## double perovskite Ba2MgWO6, r2SCAN-optimized structure
G₀W₀@HSE06 results
calculated band gap: 5.07 eV

## calcite-type GaBO3, r2SCAN-optimized structure
QSGW results
calculated band gap: 8.68 eV

## KInS2 in C2/c, on the r2SCAN+rVV10 structure
HSE06 results
calculated band gap: 3.26 eV

## wurtzite-stannite Li2CdGeS4
PBEsol results
calculated band gap: 2.30 eV
experimental value: optical gap 3.1 eV (diffuse-reflectance spectroscopy)

## rutile-type CrO2
BEEF-vdW results
calculated band gap: 0.00 eV

## Na2SiO3 in Cmc21
r2SCANh results
calculated band gap: 5.54 eV

## Mn3Ta2O8 in I41/a
revTPSS results
calculated band gap: 1.75 eV

## hexagonal InGaO3
HSEsol results
calculated band gap: 3.40 eV
experimental value: InGaO3 (β-Ga2O3 type, C2/m): band gap 3.3 eV (approximate)

## natrotantite (Na2Ta4O11), r2SCAN-optimized structure
an optimally tuned hybrid with spin-orbit coupling results
calculated band gap: 5.52 eV
experimental value: band gap 4.1 eV (powder, UV-vis diffuse reflectance)

## kamiokite (Fe2Mo3O8)
r2SCANh results
calculated band gap: 1.20 eV
experimental value: optical gap 1.0 eV (taken as a direct gap, at room temperature, from a Tauc plot of absorption, on a single crystal)

## CaGeO3 perovskite in Pnma, orthorhombic
B3LYP results
calculated band gap: 3.87 eV

## half-Heusler LiCdP
B3LYP results
calculated band gap: 1.53 eV
experimental value: band gap 1.3 eV (half-Heusler)

## rock-salt YbAs
HSE06, corrected for spin-orbit coupling results
calculated band gap: 0.00 eV
experimental value: band gap 0 eV (a metal, no gap)

## cubic ScF3
vdW-DF3-opt2 results
calculated band gap: 6.23 eV

## perovskite KZnF3 in Pm-3m, cubic
SCAN results
calculated band gap: 4.56 eV

## cubic TlI
r2SCAN+rVV10 results
calculated band gap: 1.88 eV
experimental value: TlI (Cmcm): band gap 2.8 eV

## rhombohedral CsGeBr3
vdW-DF2 results
calculated band gap: 1.55 eV

## layered LiCoO2
B3LYP results
calculated band gap: 4.33 eV

## Cs4Ge(P2Se6)2 in Pca21
LAK results
calculated band gap: 1.73 eV
experimental value: Cs4Ge(P2Se6)2 (orthorhombic): band gap 2.0 eV

## Tl2O in R-3m, rhombohedral
PBE results
calculated band gap: 0.63 eV

## EuGa2Se4 in Fddd, orthorhombic
HSE06 results
calculated band gap: 2.29 eV

## YAB (YAl3(BO3)4) in R32, rhombohedral
LDA results
calculated band gap: 5.41 eV
experimental value: optical gap 7.29 eV (vacuum-ultraviolet transmission cutoff)

## AlVTe2O8 in P21/c, monoclinic
r2SCAN+D3 results
calculated band gap: 2.97 eV
experimental value: band gap 2.9 eV (UV-vis diffuse reflectance)

## Cd4As2Br3 in Pa-3, cubic, based on the r²SCAN-rVV10 crystal structure
CAM-B3LYP results
calculated band gap: 4.31 eV